DFT results

Pb2TiNbO6 (P4/mmm)
functional: r2SCAN
atomic volume: 12.8 Å3/atom

HfTi4NbN6 (P4/mmm)
functional: HSE06
remark: doubtful: it includes the strain energy of another functional's geometry
ΔE_f: -1.67 eV/atom

titanium disulfide (TiS2) (R3m), lattice fixed to that of TiSe2
functional: r2SCAN+rVV10
theoretical minimum vertical band gap: 0.857 eV

CaPb2Te3 (Immm)
functional: PBEsol
static dielectric constant ε_0: 53.5

LiBaSeH (P4/nmm)
functional: PBEsol
conduction-band effective mass: 0.39 m_e

ordered BaTe0.25Se0.75 (R-3m)
functional: HSE06
theoretical E_g: 2.47 eV

Ga6Si5 (R-3c)
functional: r2SCAN+D3(BJ)-ATM
hole effective mass (harmonic mean over directions): 0.201 m_e

CdZn3Se4 (P-43m)
functional: r2SCAN
directionally averaged lattice thermal conductivity κ_L at 300 K: 8.617 W/m·K
average lattice thermal conductivity of the isotopically pure crystal at 300 K: 8.891 W/m·K

YIrAl (P-62m)
functional: HSE06
ΔE_f: -1.01 eV/atom

Bi4O7 (P-1), under biaxial strain of +3% in the (100) plane, other dimensions fixed
functional: HSE06
theoretical minimum vertical band gap: 2.487 eV
lab value: unstrained Bi4O7 (P-1): band gap = 1.89 eV (optical gap quoted from earlier work)

LiAg3TiSe2S2 (Cmm2)
functional: DD-RSH-CAM
theoretical E_g: 2.87 eV

YIr2Zn (R3m)
functional: PET-OMat-S (machine-learned potential)
G_H: 43.86 GPa
E_VRH: 117.3 GPa
elastic tensor component C11: 265.6 GPa
elastic tensor component C12: 164.8 GPa
elastic tensor component C13: 68.22 GPa
elastic tensor component C33: 110.8 GPa

ordered Mg0.5Cd0.5Se (P-4m2), (100) in-plane biaxial strain of -1.5%
functional: r2SCAN
c-axis lattice parameter: 11.86 Å
mass per unit volume: 4.510 g/cc
mean nearest-neighbour (NN) spacing: 2.590 Å
shortest Mg nearest-neighbour distance: 2.557 Å
first-shell Mg bond distance (max.): 2.577 Å
out-of-plane strain ε_⊥ for the (100) orientation: 1.496 %

RbAg3TeSe (P3m1)
functional: LDA
conduction-band effective mass: 0.62 m_e

ordered Ge0.2Si0.8 (C2/m)
functional: N12
ΔE_f: 0.01 eV/atom

Rb2NaInICl3 (Pm)
functional: PET-MAD-S 1.6 (machine-learned potential)
ΔE_f: -1.74 eV/atom